Simulation summary

According to HSE06@PBE, the (001) surface of cristobalite SiO2 in No. 92 (thickness t = 7.0 Å) has a theoretical minimum vertical band gap of 5.441 eV. Measurements on bulk SiO2 (P42/mnm) find an optical gap of 8.75 eV (single crystal, 290 K, optical absorption threshold).
According to HSE06@PBE, a two-dimensional crystal of rhombohedral GaS in No. 160 (4-layer) has a theoretical minimum vertical band gap of 2.723 eV. In experiments on bulk GaS (P63/mmc), the smallest direct gap is 2.92 eV (modulated reflectance at room temperature).
At the LAK level, the (11-20) surface of In2GaAl2P5 in R3m (4.0 Å film) shows a theoretical minimum vertical band gap of 2.661 eV.
At the PBEsol level, the (110) surface of zinc-blende GaP (thickness t = 11.5 Å) shows a theoretical minimum vertical band gap of 1.639 eV. As measured, bulk GaP (F-43m) has a smallest direct gap of 2.76 eV (E0 transition).
According to PBE, a (100) film of SrCdGeTe4 (about 13 Å thick (on the ordered crystal's own axes), with Se for the outermost Te) has a theoretical minimum vertical band gap of 0.733 eV.
According to HSE06@PBE, a film, in (110) orientation, of BPC2 (~11 Å thick ({112} of the parent tetragonal lattice)) has a theoretical minimum vertical band gap of 0.806 eV.
At the r2SCAN level, a two-dimensional crystal of monoclinic ordered MoS1.5Se0.5 in No. 12 (1L) shows a theoretical minimum vertical band gap of 1.744 eV.
According to HSEsol, the (11-20) surface of rhombohedral ordered AlP0.25As0.5Sb0.25 in No. 160 (thickness t = 10.2 Å) has a theoretical minimum vertical band gap of 1.404 eV.
According to HSE06, the (110) surface of zinc-blende CuCl in F-43m (9.4 Å film) has a theoretical minimum vertical band gap of 2.746 eV. In the lab, bulk CuCl (F-43m) shows a band gap of 3.4 eV (4 K).
At the LDA level, the (010) surface of monoclinic ordered GeS0.2Te0.8 in No. 8 (thickness t = 4.2 Å) shows a theoretical minimum vertical band gap of 0.916 eV.
At the revTPSS level, the (11-20) surface of trigonal InGaAlSb3 in No. 156 (thickness t = 8.9 Å) shows a theoretical minimum vertical band gap of 1.158 eV.
At the optB88-vdW level, rhombohedral ordered Ta0.5Nb0.5Fe2Al in No. 166 shows a theoretical minimum vertical band gap of 0.332 eV.
According to GLLB-SC, a two-dimensional crystal of monoclinic GeBiSbTe4 in No. 11 (1L) has a theoretical minimum vertical band gap of 1.600 eV. Experimentally, bulk GeBiSbTe4 (trigonal, R-3m) has a band gap of 0.2 eV.
According to r2SCAN+rVV10, a two-dimensional crystal of trigonal MoSSe in No. 156 (5-layer) (remark: doubtful: the gap is so narrow that the bands may be crossed or inverted) has a theoretical minimum vertical band gap of 0.728 eV.
At the LDA level, the (11-20) surface of rhombohedral BeGeAs2 in No. 160 (thickness t = 7.6 Å) shows a theoretical minimum vertical band gap of 0.638 eV.
According to r2SCAN, the (100) surface of monoclinic ZrO2 in No. 14 (thickness t = 15.2 Å) has a theoretical minimum vertical band gap of 3.973 eV. In the lab, bulk ZrO2 (monoclinic, P21/c) shows a smallest direct gap of 5.3 eV (electron energy loss spectroscopy).